Computed values

compound	symmetry	system	method	remark	top optical phonon [cm⁻¹]	expt.
MgLa$_2$S$_4$	No. 227	under 4.5 GPa	PET-OMat-S (machine-learned potential)	without LO-TO splitting	318	-
Mo2Se3Te	P3m1	-	PBE+D3(BJ)	without LO-TO splitting	343	-
SnCdSSe	No. 160	lattice fixed to that of SnGeSSe	LDA	without LO-TO splitting	195	-
ordered In$_{0.5}$Ga$_{0.5}$Se	-	sheet	r2SCAN	without LO-TO splitting	269	-
ilmenite sodium antimonate	No. 148	-1.2% equibiaxial strain in (0001)	PET-OMAD-S (machine-learned potential)	without LO-TO splitting	633	-
Fe2Pd	P-6m2	-	SevenNet-l3i5 (machine-learned potential)	without LO-TO splitting	367	-
Rb$_2$Na$_2$PCl	No. 166	-	PET-OMat-S (machine-learned potential)	without LO-TO splitting	276	-
Cd$_6$S$_5$Se	No. 156	-	Stillinger-Weber (force field)	without LO-TO splitting	379	-
MgBi	P-6m2	-	r2SCAN	doubtful: it relaxed to a cell whose proportions differ from the given one's by over 8%; without LO-TO splitting	191	-
PbSi$_5$C$_6$	No. 156	-	GFN1-xTB (tight binding)	without LO-TO splitting	871	-
NaZn2	P6/mmm	-	PBE+D3(BJ)	without LO-TO splitting	205	-
ScInN2	P4/mmm	-	PBEsol	without LO-TO splitting	517	-
ordered Ga$_{0.2}$Al$_{0.8}$As	No. 8	-	PET-MAD-S 1.6+D3(BJ) (machine-learned potential)	without LO-TO splitting	378	-
InPb	No. 221	-	PW91	without LO-TO splitting	72	-
trigonal Te	P3121	-2.25% uniaxial strain along [11-20]	PET-OMAD-S (machine-learned potential)	without LO-TO splitting	121	unstrained Te (crystalline tellurium (helical chains), P3121): highest zone-centre phonon 144 cm⁻¹ (Raman spectroscopy)
Ru$_2$Pb$_3$	No. 116	-	PET-MAD-S 1.6 (machine-learned potential)	without LO-TO splitting	213	-